crystal  symmetry  case  experiment  theory  remark  result
Au₄In₃  No. 139  -  -  GGA-PBEsol  -  density of states within about 0.2 eV of the Fermi level 0.282 states/eV per atom
SnWS₄  No. 10  -  -  r2SCAN+rVV10  -  formation energy -0.56 eV/atom
Sr₃Al₂As₃P  No. 5  -1.2% uniaxial strain along [100]  -  PET-OMat-S (machine-learned potential)  -  energy relative to the unstrained cell 0.869 meV/atom; uniaxial stress, positive in tension -0.863 GPa
Ta3TiV2N6  P-6  -  -  PBEsol+DMFT  -  largest lasting moment of a d shell in the paramagnet 0.131 μB; largest instantaneous moment of a d shell 1.708 μB; mass enhancement of the quasiparticles 1.145
Mn5Si  Cmmm  at 8 GPa  -  PBEsol+SOC  -  magnetic moment 0.48 μB/atom
MgIn₂S₄ (magnesium thioindate)  No. 121  -  MgIn2S4 (Fd-3m): volume = 21.80 Å³/atom (diffraction)  GGA-PBEsol  -  volume 24.7 Å³/atom
In₅N₂As₃  No. 119  -  -  GGA-PBEsol  -  lowest optical phonon at the zone centre (negative if imaginary) 36.98 cm⁻¹
KSrSb  No. 129  on the lattice of KCaSb  -  r2SCAN0  -  onset of strong absorption (10 per μm) 3.471 eV; reflectance at 589 nm 17.38 %; refractive index at 589 nm 2.430; extinction coefficient at 589 nm 0.000; refractive index at 193 nm 1.168; extinction coefficient at 193 nm 1.678
NaSrCaInBr₆  No. 146  on the lattice of NaCaCdInBr6  -  GGA-PBEsol  -  static dielectric constant 7.9
VCo3Ga2  P4/mmm  -  -  LDA  -  volume 11.1 Å³/atom
Ti₂TaNi  No. 123  -  -  r²SCAN  -  density 8.986 g/cm³; mean distance to the nearest neighbour 2.677 Å; lattice constant a 2.928 Å; lattice constant c 7.230 Å; mean distance from the Ta site to its 14 nearest neighbours 3.015 Å
Mg5CdTe2SSe3  Pmm2  -  -  HSE06  -  density 4.708 g/cm³; mean distance to the nearest neighbour 2.724 Å; lattice constant a 3.959 Å; lattice constant b 5.649 Å; lattice constant c 11.96 Å; mean distance from S to its 6 nearest neighbours 2.721 Å
Na2Ag2SeTe  P-6m2  -  -  r²SCAN  doubtful: the gap is so narrow that the bands may be crossed or inverted  calculated smallest direct gap 0.089 eV
Ge₂NiF₆  No. 147  -  -  rVV10+SOC  -  hole mass (harmonic mean over directions) 3.898 m_e; largest spin moment on one atom 1.688 μB; largest orbital moment on one atom, in size 0.151 μB
BaSrTe2  R-3m  -  -  r²SCAN  -  energy relative to the P4/mmm structure -16.55 meV/atom
Al₂BiSbTe₄  No. 10  on the lattice of Al2BiAsTe4  -  PET-OMAD-S (machine-learned potential)  without LO-TO splitting  highest zone-center phonon 241 cm-1
H₂HgF₄  No. 12  at 3 GPa  -  optB88-vdW  -  lowest optical phonon at the zone centre (negative if imaginary) 107.0 cm⁻¹
TiGaSi  No. 63  -2.4% biaxial strain in the (001) plane  -  r2SCAN+SOC  -  volume 14.4 Å³/atom
Ba₂SrWO₆  No. 148  -  -  GGA-PBEsol  without LO-TO splitting  highest zone-center phonon 799 cm-1
W₂MoNi  No. 123  -  -  HSE06  -  bulk modulus 287 GPa
Cd₂Hg₂ZnTe₅  No. 8  -  -  r²SCAN  -  density 6.514 g/cm³; mean distance to the nearest neighbour 2.765 Å; lattice constant a 15.16 Å; lattice constant b 4.572 Å; lattice constant c 11.21 Å; β of the conventional cell 119.3 °
TaNbV₁₀  No. 12  -  -  PET-OMat-S (machine-learned potential)  -  transverse speed of sound in a polycrystal 1.469 km/s; elastic Debye temperature 205.4 K
Ca₄MgTe₄S  No. 71  -  -  HSE06  -  formation energy -1.72 eV/atom
Ni₃Cu₂Pt  No. 12  -  -  PBEsol+DMFT  -  calculated band gap 0.00 eV